Computed values

Sr4Mg4GaSiSn2 in Pm by PET-OMAD-S (machine-learned potential) -> aggregate shear-wave velocity VS 2.454 km/s, Debye temperature from elastic wave velocities 267.3 K
InHgCsCl₆ in P312, no. 149 by PET-OMat-S (machine-learned potential) -> Voigt–Reuss–Hill shear modulus 4.10 GPa, isotropic Young's modulus in the Voigt–Reuss–Hill (VRH) scheme 11.18 GPa, stiffness matrix element C11 25.70 GPa, stiffness matrix element C12 16.00 GPa, stiffness matrix element C13 8.86 GPa, stiffness matrix element C33 13.53 GPa
Zn₃NiZr₄ in P4/mmm, no. 123, (110) face, slab thickness = 4.6 Å by DFT-PBEsol -> density of states N(E) averaged over approximately EF ± 0.2 eV 1.075 states/eV per atom
Al₂Ca₆O in C2/m, no. 12, N_{O}, substituted fraction x = 1/4 by DFT-PBEsol -> density of states N(E) averaged over approximately EF ± 0.4 eV 0.771 states/eV per atom
MoSr₃O₆ in R3̄, no. 148, neutral Srᵢ, calculated in a cell of 40 atoms by revTPSS -> total magnetic moment per cell 2 μ_B, max. atomic spin moment ms 0.721 μ_B
In₂AuNiPd in P3m1, no. 156 by MACE-MPA-0 (machine-learned potential) -> E_f -0.3 eV atom⁻¹
BiMgBaH in P4/nmm, no. 129, (101) face, slab thickness = 8.4 Å by DFT-r2SCAN -> calculated direct band gap 1.559 eV
beta′-molybdic anhydride, Mg_{Mo} (site 1 of 2), substituted fraction x = 1/8 by DFT-PBEsol (remark: doubtful: the cell isn't fully relaxed) -> calculated largest gap near EF 0.395 eV, calculated HOMO-LUMO gap 0.000 eV; vs measured: undoped MoO3 (Pnma): band gap = 2.8 eV (powder, diffuse reflectance)